{"compound": "AsCa2Rh3", "space_group": "R-3m, rhombohedral", "method": "BLYP", "V/N [Å³/atom]": 19}
{"compound": "3R graphite (C)", "system": "+2% uniaxial strain parallel to [11-20]", "expt.": "unstrained C (R-3m): volume = 8.74 Å³/atom (diffraction)", "method": "SCAN+rVV10", "V/N [Å³/atom]": 9}
{"compound": "Rh2O3(II)-type Ga2O3", "system": "-2% uniaxial strain parallel to [001]", "expt.": "unstrained Ga2O3 (β, monoclinic, C2/m): smallest direct gap = 4.76 eV", "method": "GW (G0W0 from r²SCAN)", "computed lowest direct band-gap energy E_dir [eV]": 4.790}
{"compound": "BaSr3AsBiO", "space_group": "I4mm", "method": "PBEsol", "orientationally averaged effective hole mass (harmonic average) [m_e]": 0.235, "modulus of rigidity (Hill average) [GPa]": 26.53, "isotropic Young's modulus in the Voigt–Reuss–Hill (VRH) scheme [GPa]": 65.50, "C11 [GPa]": 87.36, "C12 [GPa]": 27.35, "C13 [GPa]": 21.66}
{"compound": "VMoAs2", "space_group": "P-3m1", "method": "PBEsol", "electron-phonon resistivity at 300 K [μΩ cm]": 29}
{"compound": "Pb2MgSSe2", "space_group": "Imm2", "system": "+0.75% uniaxial strain along [100]", "method": "TM", "computed lowest direct band-gap energy E_dir [eV]": 1.164}
{"compound": "Cu4ScTiZr6", "space_group": "I4mm, tetragonal", "method": "HSEsol", "computed band gap [eV]": 0.0}
{"compound": "AsCaMoO6", "space_group": "P312, trigonal", "method": "r²SCAN", "total magnetic moment per atom [μB per atom]": 0.1}
{"compound": "ordered Cs2Se0.5Te0.5", "space_group": "P4/mmm, tetragonal", "method": "GW (G0W0 from r²SCAN)", "computed lowest direct band-gap energy E_dir [eV]": 3.266}
{"compound": "HfLa2O7Zr", "space_group": "Cm, monoclinic", "method": "PBEsol", "effective mass of electrons [m_e]": 0.53}
{"compound": "cubic BaO3Zr", "system": "+3% [110]/[001] shear strain", "method": "HSE06+BSE", "n_BSE(589 nm)": 2.261}
{"compound": "InMgRu", "space_group": "Pmmm, orthorhombic", "method": "PBEsol+DMFT", "maximum long-time d-shell magnetic moment in the paramagnetic phase [Bohr magnetons]": 0.200, "highest instantaneous on-site magnetic moment of the d electrons [Bohr magnetons]": 1.391, "quasiparticle mass enhancement factor m*/mb": 1.292}
{"compound": "InOScY2", "space_group": "P4/mmm, tetragonal", "method": "MACE-MPA-0 (machine-learned potential)", "remark": "without LO-TO splitting", "maximum zone-center phonon frequency (no LO-TO splitting) [cm-1]": 335}
{"compound": "GaMgPd2", "space_group": "Fm-3m, cubic", "method": "PBEsol", "enthalpy of formation [eV atom⁻¹]": -0.7}
{"compound": "AgTeTl", "space_group": "Pnma, orthorhombic", "system": "(001)-plane biaxial strain: -0.8%", "method": "PET-OMat-S (machine-learned potential)", "E_strain [meV/atom]": 0.391, "direction-averaged in-plane stress σip (positive for tension) [GPa]": -0.275}
{"compound": "I6VZr", "space_group": "P-31m, trigonal", "method": "rVV10", "remark": "not the ground state", "bulk elastic modulus [GPa]": 16}
{"compound": "CeCoFeP2", "space_group": "I-4m2, tetragonal", "method": "optB86b-vdW", "remark": "doubtful: it includes the strain energy of another functional's geometry", "mixing energy relative to CeFe2P2 and CeCo2P2 in the I4/mmm structure [meV/atom]": 11.35}
{"compound": "Ta2AlC MAX phase", "space_group": "P63/mmc", "system": "-1% biaxial strain in the (11-20) plane", "method": "r²SCAN", "electronic DOS in a window of about ±0.2 eV centered on the Fermi energy [states/eV per atom]": 0.308, "E_strain [meV/atom]": 3.648, "direction-averaged in-plane stress σip (positive for tension) [GPa]": -4.043}
{"compound": "ordered In0.25Al0.75P0.5As0.5", "space_group": "Cm, monoclinic", "method": "PBEsol", "computed band gap [eV]": 1.4}
{"compound": "AgYZn4", "space_group": "P6/mmm, hexagonal", "method": "HISS", "lowest optical phonon frequency at Γ (imaginary shown as negative) [cm-1]": 72.50}
{"compound": "ZB AsGa", "system": "+1.5% [110]/[001] shear strain", "method": "r²SCAN+D3(BJ)", "E_strain [meV/atom]": 0.936, "tangential stress [GPa]": 0.910}
{"compound": "zinc-blende Si0.5Ge0.5", "expt.": "Si0.5Ge0.5 (alloy, amorphous): optical gap = 1.43 eV (film, hydrogenated a-Si,Ge:H, about 50 at.% Ge, magnetron sputtered, Tauc plot)", "method": "GFN1-xTB (tight binding)", "computed band gap [eV]": 0.3}
{"compound": "Cs3SeO4H", "space_group": "P-43m", "method": "r²SCAN", "mean electronic dielectric constant ε∞": 2.573, "directionally averaged long-wavelength refractive index": 1.604, "birefringence Δn (ne − no)": 0.000}
{"compound": "In2SnTeO8", "space_group": "Cmmm", "system": "at 6 GPa", "method": "MACE-MPA-0+D3(BJ) (machine-learned potential)", "remark": "without LO-TO splitting", "maximum zone-center phonon frequency (no LO-TO splitting) [cm-1]": 759}
{"compound": "CSi7", "space_group": "Amm2, orthorhombic", "method": "MACE-MPA-0 (machine-learned potential)", "V/N [Å³/atom]": 18}
{"compound": "IrPtW2", "space_group": "Pmmm, orthorhombic", "method": "r²SCAN+rVV10", "electronic DOS in a window of about ±0.2 eV centered on the Fermi energy [states/eV per atom]": 0.522, "average Fermi velocity [10⁵ m/s]": 5.063}
{"compound": "Rb4HClBr2", "space_group": "P2/m", "method": "LDA", "remark": "doubtful", "effective mass of electrons [m_e]": 1.37}
{"compound": "Cu2CdSiS2Te2", "space_group": "C2", "system": "+2% uniaxial strain along [001]", "method": "AM05+U", "computed band gap [eV]": 0.9}
{"compound": "FePt4Rh", "space_group": "Amm2, orthorhombic", "system": "in the FeRhNi4 lattice", "method": "PBEsol+DMFT", "maximum long-time d-shell magnetic moment in the paramagnetic phase [Bohr magnetons]": 1.768, "highest instantaneous on-site magnetic moment of the d electrons [Bohr magnetons]": 2.321}
{"compound": "MoV", "space_group": "Pm-3m, cubic", "method": "MS2", "V/N [Å³/atom]": 14}
{"compound": "Al2NP", "space_group": "R3m, rhombohedral", "method": "revPBE0", "computed band gap [eV]": 1.0}
{"compound": "CoO3Sn", "space_group": "R-3, rhombohedral", "method": "SevenNet-l3i5 (machine-learned potential)", "remark": "without LO-TO splitting", "maximum zone-center phonon frequency (no LO-TO splitting) [cm-1]": 554}